Simulation summary

| compound | symmetry | case | functional | remark | calculated band gap [eV] | expt. |
|---|---|---|---|---|---|---|
| MnP-type PtGe | Pnma | +2% uniaxial strain along [010], other dimensions held | GGA-PBEsol | - | 0.00 | unstrained PtGe (Pnma): band gap 0 eV (a metal, no gap) |
| Ga4N3Sb | P3m1, no. 156 | at a pressure of 2 GPa | r²SCAN+rVV10 | - | 0.00 | - |
| HfTiS4 | P-3m1, no. 164 | (0001) in-plane biaxial strain of +2% | optB88-vdW | - | 0.30 | - |
| lead metagermanate | Cm, no. 8 | uniaxial [100] strain of +1% | GGA-PBE | doubtful: it relaxed to a cell whose proportions differ from the given one's by over 8% | 0.54 | PbGeO3 (phase not stated): optical gap 3.94 eV (powder, nanostructure, flower-like microstructures of nanorods 100-300 nm wide, optical absorption edge) |
| Y3TlZnP4 | P-43m, no. 215 | (001) in-plane biaxial strain of -1.6% | HSE06@PBE | - | 1.39 | - |
| LuAlO3 | P63/mmc | -1.5% biaxial strain in the (10-10) plane | GGA-PBE | - | 3.61 | - |
| Ni2GeSi | Pmc21 | - | DFT-LDA | - | 0.00 | - |
| tin(IV) fluoride | I4/mmm, no. 139 | (001) in-plane biaxial strain of +1.6% | HSE06@PBE | - | 5.50 | - |
| Ti2Cl3I3 | Amm2, no. 38 | uniaxial [100] strain of -0.5% | PBE+D3(BJ) | - | 0.00 | - |
| Ge7Si5 | Cm, no. 8 | - | GGA-PBEsol | doubtful: the gap is so narrow that the bands may be crossed or inverted | 0.10 | - |
| cristobalite-type BPO4 | I-4 | on the lattice of BAsO4 | HSE06@PBE | - | 9.05 | - |
| K2CuSbCl6 | Fm-3m | on the lattice of K2CuSbBr6 | r2SCAN meta-GGA | - | 0.95 | - |
| wurtzite cadmium sulfide | P63mc, no. 186 | - | HSE06 hybrid DFT | - | 1.96 | band gap 2.5 eV |
| Rb3Na2Br5 | I4/mmm, no. 139 | under biaxial strain of +4.5% in the (001) plane, other dimensions fixed | RPBE | - | 3.76 | - |
| Sn2GeSiO8 | Imm2, no. 44 | - | GGA-PBE | - | 1.38 | - |
| Sn4GeS3Te2 | R3m, no. 160 | (0001) in-plane biaxial strain of +0.5% | GGA-PBE | doubtful: the gap is so narrow that the bands may be crossed or inverted | 0.13 | - |
| Li7Sn2 | Cmmm | - | rev-vdW-DF2 | - | 0.00 | - |
| CaBaTi2O6 | Pmm2, no. 25 | - | HSE06 hybrid DFT | - | 3.49 | - |
| rutile (titanium dioxide) | - | (001) in-plane biaxial strain of +0.5% | HSE06 hybrid DFT | - | 3.39 | unstrained TiO2 (rutile, P42/mnm): band gap 3.1 eV |
| nickel oxide | R-3m, no. 166 | uniaxial [0001] strain of +1.2% | revPBE | - | 1.00 | unstrained NiO (R-3m): band gap 4.0 eV (powder, O K-edge x-ray emission and absorption) |
| Ca2OBr2 | Cmmm, no. 65 | - | HSE06@PBE | - | 4.52 | - |
| SnC11 | P-6m2, no. 187 | - | rev-vdW-DF2 | - | 0.00 | - |
| Hg2SSe | P3m1, no. 156 | (0001) in-plane biaxial strain of -1.2% | PBEsol+D3(BJ) | - | 0.00 | - |
| WS2 | - | sheet | HSE06 hybrid DFT | - | 2.30 | - |
| fluorite-type barium chloride | - | - | GGA-PBEsol | - | 5.50 | - |
| ZrPtS2Se2 | P-3m1 | - | WC | - | 0.00 | - |
| TaNb3As2Bi2 | Cm, no. 8 | - | r2SCAN meta-GGA | - | 0.00 | - |
| PbSi2C3 | Imm2, no. 44 | - | PBEsol+D3(BJ) | - | 0.65 | - |
| tin disulfide | I-42d, no. 122 | - | HSEsol | - | 2.77 | SnS2 (CdI2 type, P-3m1): band gap 2.21 eV (single crystal, 300 K, indirect, allowed transitions, optical absorption) |
| AuCo4GaS8 | F-43m, no. 216 | - | B3LYP | - | 1.86 | - |
| B6N5P | P-62m, no. 189 | at a pressure of 6 GPa | DFT-LDA | - | 0.35 | - |
| MgCd2SeTe2 | P3m1 | - | GW (G0W0@PBE) | - | 1.63 | - |